1. WMnNiAl (No. 216), sheared by +4.5% between the [001] and [110] axes: DFT-HSE06 calculated band-gap energy 0.00 eV
2. BeHgZnTe3 (No. 44): MS0 calculated direct gap E_g,dir 1.078 eV
3. SiSe2 (silicon diselenide) (No. 20): DFT-PBEsol (remark: without LO-TO splitting) maximum zone-center phonon frequency (no LO-TO splitting) 450 cm-1; vs expt.: SiSe2 (bulk chain structure of edge-sharing tetrahedra, Ibam): highest zone-centre phonon = 515 cm⁻¹ (Raman)
4. PbCdS2 (No. 166): PET-OMat-S (machine-learned potential) V/N 23.8 Å³/atom